Simulation summary

At the HISS level, TiZrN2O [Fmm2] shows a theoretical band-gap energy of 2.71 eV.

At the PBEsol0 level, AlBN2 [P3m1] shows a theoretical band-gap energy of 6.20 eV.

At the DFT-HSE06 level, AlIn3N4 [Pm] shows a theoretical band-gap energy of 1.46 eV.

At the vdW-DF-cx level, TlCl2Br [Cm] shows a theoretical band-gap energy of 1.44 eV.

At the DFT-HSE06 level, Lu4Sr2BaO9 [R3] shows a theoretical band-gap energy of 5.05 eV.

According to r2SCAN+rVV10, ZnMg4S4Se [R3m] has a theoretical band-gap energy of 2.82 eV.

At the DFT-r2SCAN level, CsKCa2Sb2 [P4mm] shows a theoretical band-gap energy of 1.87 eV.

At the evGW0@PBEsol level, In2ZnSiN4 [I-42m] shows a theoretical band-gap energy of 2.09 eV.

According to DFT-r2SCAN, Pd2Mo3V3 [R32] has a theoretical band-gap energy of 0.00 eV.

According to HSE12s, Au2AlCaBa [I-4m2] (same cell size and shape as BaCaMgAu2) has a theoretical band-gap energy of 0.00 eV.

According to DSH, Sr2GeI6 [R-3m] (remark: doubtful: the k-mesh, or the interpolation on it, may be too coarse) has a theoretical band-gap energy of 3.73 eV.

At the DD-r2SCANH level, ZrCaH6 [Fm-3m] shows a theoretical band-gap energy of 5.05 eV.

In experiments on unstrained Cu2SrO2 (I41/amd), the band gap is 3.3 eV. At the DFT-PBEsol level, Cu2SrO2 [I41/amd] (-1% uniaxial strain parallel to [001]) shows a theoretical band-gap energy of 1.73 eV.

According to mTASK, Al4GaInP2As4 [Cm] (under biaxial strain of +2% in the (100) plane) has a theoretical band-gap energy of 2.55 eV.

At the DFT-r2SCAN level, MgAuCa2 [P4/mmm] shows a theoretical band-gap energy of 0.00 eV.

At the HSE12s level, Zn4HfZr [F-43m] (same cell size and shape as ZrTiZn4) shows a theoretical band-gap energy of 0.00 eV.

According to DFT-HSE06, AlHf4N4 [I4/m] (at 16 GPa) has a theoretical band-gap energy of 0.00 eV.

According to DFT-HSE06, Cd2MgSe3 [P-3m1] has a theoretical band-gap energy of 1.03 eV.

According to HISS, CuLiV4C2 [P-6m2] has a theoretical band-gap energy of 0.00 eV.

As measured, InSb (F-43m) has a band gap of 0.17 eV (ZnS type, 298 K). According to MVS, zinc blende InSb has a theoretical band-gap energy of 1.40 eV.

According to WC, BaSbAsO6 [P312] (at a pressure of 16 GPa) has a theoretical band-gap energy of 3.87 eV.

At the DFT-HSE06 level, SrO2 [Pna21] (same cell size and shape as CaO2) shows a theoretical band-gap energy of 5.66 eV.

According to LDA (VWN), InLa2BaN [P4/mmm] has a theoretical band-gap energy of 0.00 eV.

At the DD-RSH-CAM level, Be2PN3 [Cmc21] shows a theoretical band-gap energy of 7.38 eV.

At the WC level, TiNb2N [P4/nmm] (on the lattice of HfNb2N) shows a theoretical band-gap energy of 0.00 eV.

According to DFT-r2SCAN, LaMg4 [I4/m] has a theoretical band-gap energy of 0.00 eV.

When MoSe2 (3-layer polytype, R3m) is measured, the optical gap is 1.51 eV (nanostructure, 2 layers, photoluminescence). According to HSE06+D3(BJ), 3R-MoSe2 [R3m] (-1.2% biaxial strain in the (0001) plane) has a theoretical band-gap energy of 1.44 eV.

According to PBE0, HgCd2MgTe4 [Pm] (at a pressure of 2 GPa) has a theoretical band-gap energy of 2.07 eV.

According to DFT-HSE06, InGa5B2P8 [R3m] has a theoretical band-gap energy of 0.78 eV.

At the DFT-HSE06 level, Ga5InAs6 [Pmm2] (same cell size and shape as InGa5P6) shows a theoretical band-gap energy of 1.75 eV.

According to rMGGAC, CaNaP [P4/nmm] has a theoretical band-gap energy of 2.13 eV.

At the DFT-HSE06 level, Cu3PtSr2 [R-3m] (same cell size and shape as Sr2PtPd3) shows a theoretical band-gap energy of 0.00 eV.